Calculated properties

formula; method; average volume per atom [Å^3/atom]; experiment
α-NaFeO2; r2SCANh; 10; NaFeO2 (Pna21): volume 13.60 Å³/atom (diffraction)